Task: estimate the rVV10 result for a sheet of NbSnS3Se (Cm) (1 layer).
Answer: formation energy per atom -0.63 eV per atom

Q: What does DFT-PBEsol give for La2HgPbSi2 (Imm2)?
A: The formation energy per atom is -0.47 eV per atom.

Q: What does WC give for Al5GaP3As3 (P3m1)?
A: The formation energy per atom is -0.49 eV per atom.

Q: What does DFT (LDA) give for MoW3O12 (Cm) (remark: doubtful: it includes the strain energy of another functional's geometry)?
A: The formation energy per atom is -2.40 eV per atom.

Task: estimate the DFT-PBEsol result for Mo2WTaP4 (Pmm2).
Answer: formation energy per atom -0.76 eV per atom

Q: What does PBEsol+D3(BJ) give for GaIn2AlP4 (P-42m)?
A: The formation energy per atom is -0.28 eV per atom.

Task: estimate the DFT-PBEsol result for Hf8C5 (R-3m).
Answer: formation energy per atom -0.84 eV per atom

Q: What does AM05 give for TiHfO4 (P2/c)?
A: The formation energy per atom is -3.33 eV per atom.
In experiments on TiHfO4 (orthorhombic alpha-PbO2 type, disordered, Pbcn), the formation enthalpy is -2034 kJ/mol (powder, 298 K, oxide-melt solution calorimetry with tabulated oxide enthalpies).

Q: What does PET-OMat-S (machine-learned potential) give for Mo6AlPt (Pm-3)?
A: The formation energy per atom is -0.20 eV per atom.

Task: estimate the DFT (LDA) result for Mn2AsPO8 (Amm2) (remark: doubtful: it includes the strain energy of another functional's geometry).
Answer: formation energy per atom -1.86 eV per atom

Q: What does RPBE give for PbSnSi4C5Ge (Cm) (remark: doubtful: it includes the strain energy of another functional's geometry)?
A: The formation energy per atom is 0.54 eV per atom.

Task: estimate the MACE-MPA-0+D3(BJ) (machine-learned potential) result for a 2D slab of Sb4Se3Te3 (P-1) (1 monolayer).
Answer: formation energy per atom -0.13 eV per atom